Simulation summary

## Hg8SeTe7 (space group Pmm2)
HISS results
calculated minimum direct band gap: 0.160 eV

## TiSOCl6 (space group P-1), at 2 GPa
rev-vdW-DF2 results
calculated minimum direct band gap: 2.269 eV

## TiS3 (space group P2_1/m), +4.5% shear strain between [010] and [001]
r2SCAN+D3(BJ) results
calculated minimum direct band gap: 0.539 eV
experiment: unstrained TiS3 (P21/m): band gap 1.07 eV (optical absorption)

## Cs3AuGe4 (space group Pmmn), -0.5% uniaxial strain along [010]
HSE06@PBE results
calculated minimum direct band gap: 1.421 eV

## orthorhombic perovskite KNbO3, at 5 GPa
DFT-HSE06 results
calculated minimum direct band gap: 4.270 eV

## SbAs3Te6 (space group P2_1/m)
DFT-PBEsol results
remark: doubtful: it relaxed to a cell whose proportions differ from the given one's by over 8%
calculated minimum direct band gap: 0.370 eV

## Tl2NbSCl5 (space group I4mm)
DD-RSH-CAM results
calculated minimum direct band gap: 3.969 eV

## AgFeS2 (space group I-4)
DFT-HSE06 results
calculated minimum direct band gap: 2.090 eV
max. atomic spin moment ms: 3.750 Bohr magnetons

## CdZnSSe (space group P6_3mc), +2% biaxial strain in the (10-10) plane, other dimensions held
DFT-r2SCAN results
calculated minimum direct band gap: 1.460 eV
experiment: Cd0.5Zn0.5S0.5Se0.5 (wurtzite, P63mc): band gap 2.43 eV (film, 300 K, optical transmission)

## CO2 (space group R-3c), at 1 GPa
HSE06+D3 results
calculated minimum direct band gap: 8.575 eV
harmonic mean of the directional hole effective masses: 4.283 m0

## Hg2Zn5S7 (space group I-4m2)
DD-r2SCANH+SOC results
calculated minimum direct band gap: 2.089 eV

## C15H10Te2 (space group P-1)
HSE06+D3 results
calculated minimum direct band gap: 1.300 eV

## Mg3Pb3Se2Te4 (space group P3m1), on the lattice of Mg3Cd3Se2Te4
HSE12s results
calculated minimum direct band gap: 1.074 eV

## MgBeHg2Te4 (space group P3m1)
DFT-r2SCAN results
calculated minimum direct band gap: 0.573 eV

## C11H15CuCl2N2O2 (space group P1), on the lattice of C11H15AuCl2N2O2
PBEsol0 results
calculated minimum direct band gap: 2.228 eV

## TaNbO5 (space group Cm)
r2SCAN0 results
calculated minimum direct band gap: 5.629 eV

## As2SO2 (space group C2), +3% biaxial strain in the (001) plane
HSE06+D3 results
calculated minimum direct band gap: 3.932 eV
harmonic mean of the directional hole effective masses: 1.134 m0
ΔE vs. the undeformed cell: 7.523 meV per atom
⟨σ∥⟩ (tension positive): 1.898 GPa

## CS2 (space group Cmce), at 2 GPa
DFT (LDA) results
calculated minimum direct band gap: 1.874 eV

## Na2CaBr4 (space group I4/mmm)
GW (G₀W₀@r2SCAN) results
calculated minimum direct band gap: 5.943 eV

## ScAl6GaN8 (space group P3m1), +3.6% uniaxial strain along [0001]
DD-RSH-CAM results
calculated minimum direct band gap: 4.851 eV
median optical transition energy: 10.43 eV

## Mg2Zn3SSe4 (space group R3m), +3% biaxial strain in the (10-10) plane, other dimensions held
DFT-HSE06 results
calculated minimum direct band gap: 2.347 eV

## C6H4BCl3N2Te (space group C2/m)
rVV10 results
calculated minimum direct band gap: 1.190 eV

## CsVN2 (space group Fd-3m), -1% uniaxial strain along [110]
revTPSS results
calculated minimum direct band gap: 0.647 eV

## MgPb2Zn3Te6 (space group Pmm2)
DD-r2SCANH results
calculated minimum direct band gap: 1.620 eV